Calculated properties

According to PBEsol, ordered Hf<sub>0.5</sub>Ti<sub>0.5</sub>GeO<sub>4</sub> in Cmmm, No. 65 has a calculated VBM–CBM gap of 1.39 eV.

According to r2SCAN, zinc-blende ZnSe in F-43m (+3% uniaxial strain along [111], other dimensions held) has an average nearest-neighbor distance ⟨d<sub>NN</sub>⟩ of 2.471 Å, a minimum distance from Zn to its nearest neighbors of 2.471 Å and a maximum first-shell bond length around zinc of 2.499 Å.

Measurements on Co2MnGa (Fm-3m) find a highest zone-centre phonon of 260 cm⁻¹ (film, room-temperature infrared reflectance and transmittance). At the PBEsol level, Heusler Co<sub>2</sub>MnGa in Fm-3m, No. 225 (remark: without LO-TO splitting) shows a top zone-centre optical mode of 270 cm⁻¹.

According to MACE-MPA-0 (machine-learned potential), LaIr<sub>2</sub>Zn<sub>2</sub>B in P4/mmm, No. 123 has a volume of 16.8 Å³/atom.

At the HSE06 level, Be<sub>3</sub>ZnCd<sub>2</sub>S<sub>4</sub>Se<sub>2</sub> in P1, No. 1 shows a hole effective mass (harmonic mean over directions) of 0.430 m₀, a G<sub>VRH</sub> of 36.37 GPa, a VRH Young's modulus of 93.86 GPa, a Γ-point frequency of the computational cell's topmost phonon branch of 565.5 cm⁻¹, a mixing enthalpy with respect to Cmc21 Be<sub>2</sub>CdS<sub>2</sub>Se and Cmc21 Zn<sub>2</sub>CdS<sub>2</sub>Se of 8.159 meV atom⁻¹ and a VRH Poisson's ratio of 0.290.

According to r²SCAN+SOC, NbTi<sub>2</sub>InB in P4/mmm, No. 123 (fixed HfTi<sub>2</sub>InB cell) has a calculated VBM–CBM gap of 0.00 eV.

According to PBEsol, LaAgAu<sub>3</sub>In in R3m, No. 160 has a volume of 20.5 Å³/atom.

At the HSE06 level, WSi<sub>2</sub>C<sub>3</sub> in Imm2, No. 44 ([001] axis strained uniaxially by -0.75%) shows a volume of 11.1 Å³/atom.

At the optB88-vdW level, Nb3Ru in Fm-3m (remark: doubtful: differences from other cells or methods may come from unequal k-meshes, smearings or other settings; without LO-TO splitting) shows a top zone-centre optical mode of 225 cm⁻¹.

According to HISS, ordered Hf<sub>0.25</sub>Ti<sub>0.75</sub>GaSb in I4mm, No. 107 has a calculated VBM–CBM gap of 0.00 eV.

According to MS2, Ba2SrPbSe4 in P2/m (remark: doubtful: it includes the strain energy of another functional's geometry) has a heat of formation of -1.76 eV/atom.

At the SCAN level, Mg<sub>2</sub>GaGe in Amm2, No. 38 shows a volume of 19.5 Å³/atom.